Calculated properties

r2SCAN run on Pb2SnS2Te (space group P-3m1) finished: volume = 28.5 Å³/atom
r2SCAN+SOC run on Ag4Li2InGa (space group P4/mmm) finished: volume = 16.7 Å³/atom
r2SCAN run on Ta3W2Mo (space group Cmmm) finished: volume = 16.8 Å³/atom
SevenNet-l3i5 (machine-learned potential) run on Cs3RbCu2P2 (space group Pm) (remark: doubtful: it relaxed to a cell whose proportions differ from the given one's by over 8%) finished: volume = 32.5 Å³/atom
LDA run on Bi2S2Te (space group C2/m) finished: volume = 27.1 Å³/atom
r2SCAN+rVV10 run on Sn5SiC2 (space group R3m) finished: volume = 22.4 Å³/atom
r2SCAN run on Sr4Au4As3P (space group Imm2), -1% biaxial strain in the (001) plane finished: volume = 25.7 Å³/atom
PET-OMAD-S (machine-learned potential) run on C15b MgCu4Sn finished: volume = 14.1 Å³/atom
r2SCAN run on KNaMgTe2 (space group I-4m2) finished: volume = 34.0 Å³/atom
PBEsol run on Mg4SnGeO8 (space group F-43m) finished: volume = 10.7 Å³/atom
LDA run on La3YO (space group Pm-3m) finished: volume = 26.3 Å³/atom
AM05 run on SrCaSSe (space group R3m) finished: volume = 26.3 Å³/atom
PBEsol run on Ga3SbNAs3 (space group Pmm2) finished: volume = 21.2 Å³/atom
r2SCAN+D3(BJ) run on CuO (cupric oxide) (space group P3m1) (remark: doubtful: a missing or small moment may come from starting with too little spin, or none) finished: volume = 11.0 Å³/atom [experiment: CuO (C2/c): volume 9.85 Å³/atom (diffraction)]
HSE06 run on TiNiAs (space group P63/mmc) finished: volume = 13.5 Å³/atom
r2SCAN+D3(BJ)+SOC run on TaNb2Mo3 (space group Cmmm) finished: volume = 16.4 Å³/atom
GFN1-xTB (tight binding) run on SnSi6C (space group Cm) finished: volume = 19.5 Å³/atom
r2SCAN run on α-NaFeO2-type SrHfN2 (space group R-3m), -2% biaxial strain in the (0001) plane finished: volume = 13.8 Å³/atom
r2SCAN run on Sc3In3Sn2GeAl3 (space group P-1) finished: volume = 20.6 Å³/atom
r2SCAN+D3(BJ)-ATM run on wurtzite CdS (space group P63mc), +2% uniaxial strain along [0001] finished: volume = 25.3 Å³/atom [experiment: unstrained CdS (P63mc): volume 25.12 Å³/atom (diffraction)]
PBEsol run on BeHg3S4 (space group P-43m) finished: volume = 21.9 Å³/atom
PBEsol run on Mg2ZnAl6 (space group C2/m) finished: volume = 18.2 Å³/atom
MS0 run on PdGeF6 (space group R-3m) (remark: doubtful: it relaxed to a cell whose proportions differ from the given one's by over 8%) finished: volume = 14.9 Å³/atom
r2SCAN run on Ir2CuZn (space group P4mm), -1.5% uniaxial strain along [100] finished: volume = 13.4 Å³/atom
r2SCAN run on Fe2P2O7 (ferrous pyrophosphate) (space group C2/m) finished: volume = 11.0 Å³/atom [experiment: Fe2P2O7 (P21/c): volume 11.11 Å³/atom (298 K, diffraction)]
HSEsol+SOC run on HfScRh2Cu2Si4 (space group C222) finished: volume = 14.4 Å³/atom
HSE06 run on NaFeS3 (space group R-3), +2% biaxial strain in the (0001) plane finished: volume = 19.5 Å³/atom
HSE06+D3(BJ) run on SNF (space group P-421c), at 1 GPa finished: volume = 13.9 Å³/atom
r2SCAN run on BP (boron phosphide) (space group P63/mmc), at 2 GPa finished: volume = 10.2 Å³/atom [experiment: BP (F-43m) at ambient pressure: volume 11.77 Å³/atom (diffraction)]
AM05 run on FeMo2Mn (space group F-43m) finished: volume = 13.1 Å³/atom
PBEsol run on SrSnHgO2Cl2 (space group Cm) finished: volume = 20.9 Å³/atom
LDA run on CuCd2GaSe4 (space group I-4) finished: volume = 24.1 Å³/atom